First-principles data

PBEsol predicts that HgTe (mercury telluride) (P4_2/mnm) (remark: without LO-TO splitting) has a highest optical phonon frequency at Γ of 138 1/cm. When HgTe (zinc blende, F-43m) is measured, the highest zone-centre phonon is 116 cm⁻¹ (film, 1.5 K, resonant Raman scattering). r²SCAN gives TaNbWMo (F-43m) (remark: without LO-TO splitting) a highest optical phonon frequency at Γ of 241 1/cm.